Simulation summary

compound; symmetry; functional; result; measured
CoPtS2Br2; R-3m; r2SCAN+rVV10; magnetic moment per atom 0.00 Bohr magnetons per atom; -
CsBaInThTe5; Cmc2_1; r2SCAN+rVV10; V/N 39.8 Å^3/atom; -
V2O5; C2/m; HSE06; computed band gap 3.42 eV; V2O5 (Pmmn): band gap = 2.23 eV
Sr3P4; Fdd2; r2SCAN; V/N 26.1 Å^3/atom; volume = 25.90 Å³/atom (diffraction)
LiB2H7; I-4; PBE; ΔEf -0.20 eV per atom; -
ReNF5; P-1; r2SCAN+rVV10; E_latt 110.7 kJ/mol; -
Tl2PbF6; P-3m1; HSE06; V/N 18.6 Å^3/atom; -
Cs2RbMnCl6; P2_1/c; r2SCAN+rVV10; "mass density 3.25 g/cm^3; signed distance to the hull of all other phases (positive above) 32 meV atom⁻¹; cohesive energy 3.37 eV per atom"; -
Na2Ge3P3; C2/m; HSE06; computed band gap 1.73 eV; -
NaMgSCl7; R3; diffusion Monte Carlo on cohesion (with LDA's fixed nodes); diffusion Monte Carlo cohesive energy 2.57 eV per atom; -
PtZrSe2S2; R-3m; r2SCAN+D4; ΔEf -1.12 eV per atom; -
Nb5Si2B; Ima2; PBE; V/N 15.3 Å^3/atom; -
CrU2N2; I4/mmm; r2SCAN; ΔEf -1.08 eV per atom; -
dilithium tungstate (Li2WO4); P2/c; HSE06; magnetic moment per atom 0.00 Bohr magnetons per atom; -
Ca2FeGa6; Fm-3m; the learned potential PET-OMATPES, at its own relaxed structure and not DFT's; "volume V after geometry optimisation with a machine-learned force field 18.83 Å^3/atom; E_f (MLIP energies, MLIP-relaxed geometries) -0.376 eV per atom; MLIP energy above competing phases (MLIP-relaxed structures) 69 meV atom⁻¹"; -
trilithium heptaphosphide (Li3P7); R3m; r2SCAN; V/N 20.9 Å^3/atom; -
GaGe2; P4_2/ncm; r2SCAN; ΔEf 0.15 eV per atom; -
wurtzite mercury(II) sulfide; P6_3mc; r2SCAN; V/N 26.2 Å^3/atom; HgS (F-43m): volume = 25.05 Å³/atom (diffraction)
CaBiO2Cl; P2_1/m; r2SCAN+rVV10; ΔEf -2.29 eV per atom; -
Fe3As2P4; Pnnm; r2SCAN; "G 152 GPa; E 354 GPa"; -
Ba2SrSnN; P4/mmm; PBEsol; ΔEf -0.62 eV per atom; -
BaLaCuFeO5; P4mm; r2SCAN+U; ΔEf -2.45 eV per atom; -
EuAg2Si2; I4/mmm; r2SCAN; "maximum on-site magnetic moment 6.76 μB; μ_0M_s 0.00 T; Fermi-level spin polarization magnitude 0.0 %; energy of the lowest non-ferromagnetic order relative to the ferromagnetic state -17 meV per magnetic atom"; -
potassium hexafluorotantalate(V) (KTaF6); P2/c; r2SCAN+rVV10; computed band gap 7.04 eV; -